DFT results

1. HgCu2SiSeS2Te in Cm, -1.5% uniaxial deformation along [100]: DFT (r2SCAN) cell volume per atom 22.0 A^3/atom
2. PdSr2Se in R-3m, lattice fixed to that of Ba2PdSe: hybrid DFT (HSE06) calculated E_gap 0.97 eV
3. MgCdTe2 in P-4m2, at 0.5 GPa: DFT (r2SCAN) cell volume per atom 34.0 A^3/atom
4. cobalt metal in R-3m: DFT (r2SCAN) cell volume per atom 10.7 A^3/atom; vs lab value: Co (Fm-3m): volume 11.17 Å³/atom (diffraction)